DFT results

According to r²SCAN0, hexagonal HfB$_{2}$ has a bulk modulus of 266 GPa. Experimentally, HfB2 (P6/mmm) has a bulk modulus of 210 GPa (298 K, derived from measured Young's and shear moduli; common value for TiB2, ZrB2 and HfB2).
At the G0W0 and the Bethe-Salpeter equation, for the lowest exciton, which may be dark or indirect level, In$_{2}$BP$_{3}$O$_{12}$ (space group P6$_{3}$/m, no. 176) (geometry optimized with r2SCAN) shows a calculated optical gap of 6.63 eV.
According to DFT-LDA, L12 Cu3Au (space group Pm-3m) has a volume of 12.4 Å³ per atom. In the lab, it shows a volume of 13.08 Å³/atom (diffraction).
According to r²SCAN+D4, hcp Tm (space group P63/mmc) has an elastic constant C33 of 90.1 GPa, an elastic constant C44 of 33.3 GPa and an elastic constant C66 of 30.9 GPa. In the lab, it shows a C33 of 81.5 GPa (ultrasonic velocities at room temperature) and a C44 of 28.2 GPa (ultrasonic velocities at room temperature).
According to MS2, TmNi2B2C (space group I4/mmm) has a longitudinal speed of sound of 6.10 km/s, a transverse speed of sound of 3.17 km/s and a Debye temperature of 477 K. Experimentally, TmNi2B2C (phase not stated) has a Debye temperature of 320 K (1.5 to 400 K, calorimetric, specific heat).
At the HSE06+D3 level, MnSiO$_{3}$ clinopyroxene (remark: D3 may have made this false; near a switch in D3) shows a bulk modulus of 98 GPa. As measured, MnSiO3 (P21/c) has a bulk modulus of 102 GPa (clinopyroxene P21/c).
According to r²SCAN+D4, Hg$_{2}$SO$_{4}$ (space group P2/c, no. 13) has a lattice constant a of 6.303 Å, a lattice constant b of 4.411 Å, a lattice constant c of 8.377 Å and a cell angle β of 92.35 degrees. In experiments on Hg2SO4 (P2/c), a = 6.28, b = 4.427, c = 8.367 Å (X-ray diffraction, on the paper's own axes).
At the r²SCAN level, Ba$_{3}$ThSe$_{7}$ (space group Imm2, no. 44) shows a formation energy of -1.92 eV per atom.
At the LAK level, alpha-ThSi2-type LaSi$_{2}$ shows a formation energy of -0.57 eV per atom. When it is measured, the formation enthalpy is -183 kJ/mol (298 K).
At the r²SCAN+D3 level, InTe-II shows a volume of 29.6 Å³ per atom. As measured, it has a volume of 29.22 Å³/atom (diffraction).
According to r²SCAN+D3, rynersonite (CaTa$_{2}$O$_{6}$) has an electronic permittivity of 4.57.
At the rVV10 level, rock-salt AgBr shows a lattice constant a of 5.843 Å. When AgBr (Fm-3m) is measured, a = 5.774 Å (fcc).
At the r²SCANh level, rock-salt CrN (space group Fm-3m) shows a bulk modulus of 276 GPa. In the lab, it shows a bulk modulus of 257 GPa (powder, 300 K, synchrotron X-ray diffraction in a large-volume press).
According to GGA-PBEsol, ThO2 (space group Fm-3m) has a formation energy of -3.96 eV per atom. In experiments on ThO2 (Fm-3m), the formation enthalpy is -292 kcal/mol (298 K).
At the HSE06+D3 level, chalcopyrite CuGaTe$_{2}$ shows a lattice constant a of 5.957 Å and a lattice constant c of 11.826 Å. Measurements on CuGaTe2 (I-42d) find a = 5.994, c = 11.91 Å (chalcopyrite).
According to HLE17, Na6Si3OS8 (space group P21/c) (on the r2SCAN structure) has a calculated least direct gap of 4.28 eV.